First-principles data

Sc3AlH [Pm-3m] by DFT-r2SCAN → largest atomic moment 0.35 μB, magnetisation 0.33 T, size of the spin polarisation at Fermi level 33 %, lead of parallel spins over the best other order 40 meV per magnetic atom
monoclinic barium dititanate (BaTi2O5) [C2/m] by DFT-HSE06 → calculated band gap 3.4 eV; vs measured: BaTi2O5 (C2): optical gap 3.4 eV (roughly, at an unstated temperature, from the optical absorption edge, on a single crystal)
matlockite-type BaIF [P4/nmm] by G₀W₀@r2SCAN → least direct gap by G0W0 from r2SCAN 6.45 eV, excess of the least direct gap over the band gap by G0W0 from r2SCAN 0.00 eV
cubic iron mononitride (FeN) [F-43m] by DFT-r2SCAN → hole mass in the heaviest direction 0.68 mₑ, holes' distance to the next band at their edge 0.82 eV, electrons' least distance to the next band, among the states near their edge 0.77 eV, holes' least distance to the next band, among the states near their edge 0.60 eV, distance from the electrons' edge to the other spin's 0.00 eV, distance from the holes' edge to the other spin's 0.00 eV
ScZrZn [I4mm] by DFT-r2SCAN → net moment 0.0 μB/atom
orthorhombic Rb3AgPdO4 [Cmcm] by DFT-r2SCAN → highest vibration at Γ, without the longitudinal shift 576 cm⁻¹, frequency of the strongest infrared line 480 cm⁻¹, share of the strongest infrared line in the strength of all 46 %, strength per volume of all the infrared lines 16.97 km/mol per Å³
orthorhombic CaPt3O6 [Cmmm] by r2SCAN+rVV10 → calculated least direct gap 0.34 eV
RbAuTe [Pmma] by r2SCAN+rVV10 → static permittivity 9
trigonal BaGe2Cl6 [P-3] by r2SCAN+rVV10 → density 3.18 g/cm³, energy above competing phases 68 meV/atom, cohesive energy 3.61 eV/atom
hexagonal lead dibromide (PbBr2) [P-62m], temperature: 300 by PET-OMAD, anharmonic (SCPH) (on a structure that the potential relaxed and DFT didn't) → lowest static frequency in the superlattice at 300 K by SCPH in a learned potential -21 cm⁻¹, static frequency of the softest mode that doubles the cell at 300 K by SCPH in a learned potential -21 cm⁻¹, static frequency of the lowest optical mode at Γ, if it's polar, at 300 K by SCPH in a learned potential -8 cm⁻¹, anharmonicity σ at 300 K by SCPH in a learned potential 0.65
PtHf2N2I4 [C2/m] by DD-r2SCANH with spin-orbit coupling → calculated band gap 2.1 eV
hexagonal BaCeCl3F3 [P-6] by DFT-r2SCAN → electronic permittivity by r2SCAN 4.23